As1 Cd3 Cl3 (space group Pnma, no. 62) by r²SCAN+rVV10 => volume 26.7 Å³ per atom; vs experiment: volume = 26.93 Å³/atom (diffraction)